First-principles data

[optB88-vdW+U] ZnMg3Cd2Te6 (P1): calculated energy band gap = 1.56 eV
[GGA-PBEsol] C15 Ir2Y (Fd-3m): ΔE_f = -0.78 eV per atom [observed: formation enthalpy -178.2 kJ/mol (powder, direct synthesis calorimetry at 1473 K)]
[HISS] Nb2Mg3O8 (C2/m), -4.5% strain along the [001] axis, no transverse cell relaxation (remark: without LO-TO splitting): highest-frequency Γ mode without LO–TO splitting = 916 1/cm
[GGA-PBEsol] AlIn3Mg2O8 (R-3m), at the lattice parameters of Cd2In3AlO8: calculated energy band gap = 1.73 eV